Computed values

| compound | space group | system | method | remark | result | lab value |
|---|---|---|---|---|---|---|
| Fm-3m TiN(100) on P63/mmc SrCuAs(10-10) | - | - | r²SCAN+rVV10 | - | smallest cross-interface atomic separation 1.92 Å; interface dipole potential -0.622 eV | - |
| Pmmn RuB2(110) on Pnma PtSi(101) | - | - | r²SCAN+rVV10 | - | W_sep 2.92 J/m²; smallest cross-interface atomic separation 2.04 Å; V_CPD 0.266 eV | - |
| W2N3 | Cm | (130) facet | r2SCAN | - | surface formation energy 2.6 J/m² | - |
| Zn5Se4S | R3m | - | HSE06 | - | calculated bandgap 2.5 eV | ZnS0.2Se0.8 (P63mc): band gap 2.84 eV (nanostructure, UV-vis absorption edge) |
| thallium bismuth sulfide (0001) with a Zr2Ni (211) overlayer | - | - | r²SCAN+rVV10 | this method failed a lab check: work of separation | W_sep 2.56 J/m² | - |
| Tl3Zr on zirconia | - | - | r2SCAN | a learned potential made the glass; this method failed a lab check: effective work function on HfO₂ | EWF 3.84 eV | - |
| CZTSe (001) contacted by tungsten carbide (10-10), lattice match 3 | - | - | r²SCAN+rVV10 with HSE06 band edges | this method failed a lab check: a barrier's change between two metals on one substrate | Ec − EF at the interface 0.356 eV; EF − Ev at the interface 0.408 eV | - |
| monoclinic alumina (100) with a PdHg (110) overlayer | - | - | r²SCAN+rVV10 | - | smallest cross-interface atomic separation 2.84 Å; interface dipole potential 0.595 eV | - |
| Cs2PtC2 (10-10) on top of tin dioxide (100) | - | - | r²SCAN+rVV10 with HSE06 band edges | - | barrier height for holes going from Cs2PtC2 to SnO2 3.80 eV; barrier height for electrons going from SnO2 to Cs2PtC2 2.46 eV | - |
| Ba3P2O8 (0001) with a tetragonal molybdenum dioxide (101) overlayer | - | - | r²SCAN+rVV10 | this method failed a lab check: work of separation | W_sep 0.714 J/m² | - |
| V3Ge (110) with a CoPt (100) overlayer | - | - | r²SCAN+rVV10 | - | W_sep 6.28 J/m²; smallest cross-interface atomic separation 2.41 Å; V_CPD 0.910 eV | - |
| ceria (110) with a Cu3Au (110) overlayer | - | - | r²SCAN+rVV10 | - | smallest cross-interface atomic separation 1.93 Å; interface dipole potential 1.05 eV | - |
| lanthanum phosphide (100) contacted by TmMg (100) | - | - | r²SCAN+rVV10 with HSE06 band edges | this method failed a lab check: a barrier's change between two metals on one substrate; 4f levels left out | Ec − EF at the interface -0.518 eV; EF − Ev at the interface 0.592 eV | - |
| molybdenum monoboride (001) with a zirconium disilicide (010) overlayer, lattice match 2 | - | - | r²SCAN+rVV10 | - | W_sep 3.69 J/m²; smallest cross-interface atomic separation 2.03 Å; V_CPD 0.772 eV | - |
| Ni on InGaAs2(001) | - | - | r²SCAN with HSE06 band edges | this method failed a lab check: a barrier's change between two contacts on one III–V crystal; this method failed a lab check: a barrier's change between two nitrides or other such compounds on Si or Ge | Ec − EF at the interface 0.0912 eV; EF − Ev at the interface 0.428 eV | - |
| bismuth (0001) in contact with tetragonal zirconia-structured hafnium oxide (001) | - | - | r²SCAN+rVV10 with HSE06 band edges | - | Ec − EF at the interface 1.88 eV | - |
| silver (001) in contact with lithium fluoride (001) | - | - | r²SCAN+rVV10 with HSE06 band edges | - | Ec − EF at the interface 5.93 eV | - |
| Fm-3m TiN(100) on I41/amd Mg2NF(001) | - | - | r²SCAN+rVV10 | this method failed a lab check: work of separation | W_sep 2.12 J/m² | - |
| CdPo | F-43m | - | HSE06 | - | calculated smallest direct band-gap energy Eg,dir 0.18 eV | - |
| ZrCoBi (110) with a NbRu (101) overlayer | - | - | r²SCAN+rVV10 | this method failed a lab check: work of separation | W_sep 3.66 J/m² | - |
| R-3m RbLaO2(10-14) on P4/nmm LaOF(101) | - | - | r²SCAN+rVV10 with HSE06 band edges | - | barrier height for holes going from RbLaO2 to LaOF 0.941 eV; barrier height for electrons going from LaOF to RbLaO2 -0.707 eV | - |
| aluminum fluoride (10-11) contacted by gold (111), lattice match 2 | - | - | r²SCAN+rVV10 with HSE06 band edges | this method failed a lab check: a barrier's change between two metals on one substrate | Ec − EF at the interface 2.23 eV; EF − Ev at the interface 8.52 eV | - |
| LiRhO2 (0001) on top of hafnium disulfide (0001) | - | - | r²SCAN+rVV10 with HSE06 band edges | - | barrier height for holes going from LiRhO2 to HfS2 0.379 eV; barrier height for electrons going from HfS2 to LiRhO2 1.92 eV | - |
| MoSe2 on SiH | - | - | HSE06 with r²SCAN's spin-orbit shift | - | calculated band gap of SiH 2.91 eV; calculated band gap of MoSe2 1.79 eV | - |